[DFT (LDA)] AlGaN2 (space group R3m), at 4 GPa: volume = 10.4 Å^3/atom
[DFT (r2SCAN)] TiCs2Br5I (space group I4mm), (110) in-plane biaxial strain of +1%: volume = 37.3 Å^3/atom
[DFT (r2SCAN)] Ge5S3Se2 (space group C2/m): volume = 20.7 Å^3/atom
[hybrid DFT (HSE06)] InRhIrHf (space group I-4m2): volume = 16.7 Å^3/atom
[hybrid DFT (HSE06)] Ga2Ni4LaY (space group P-6m2): volume = 17.2 Å^3/atom
[AM05] CrB-type NbB (space group Cmcm), -0.8% biaxial strain in the (001) plane: volume = 11.0 Å^3/atom; vs expt.: unstrained NbB (Cmcm): volume = 11.39 Å³/atom (diffraction)
[DFT (r2SCAN)] Ba4SbBiO (space group I4mm): volume = 37.4 Å^3/atom
[DFT-PBEsol] Pb5SnSe6 (space group P-31m): volume = 28.4 Å^3/atom
[DFT (r2SCAN)] Nb3HfN4 (space group I4/mmm): volume = 11.0 Å^3/atom
[hybrid DFT (HSE06)] GaAlAu2Mg2 (space group P-4m2): volume = 20.0 Å^3/atom
[TPSS] Na4SeS (space group P4/mmm): volume = 25.2 Å^3/atom
[LAK] GeSiS2Se2 (space group C2): volume = 25.9 Å^3/atom